First-principles data

| Formula | Case | Functional | Remark | Highest zone-center phonon [cm⁻¹] | experimental value |
|---|---|---|---|---|---|
| Cl1 Na1 | (110) in-plane biaxial strain of +2.25% | PBEsol | without LO-TO splitting | 165 | Cl1 Na1 (Fm-3m): highest zone-centre phonon 164 cm⁻¹ (film, far-infrared transmission) |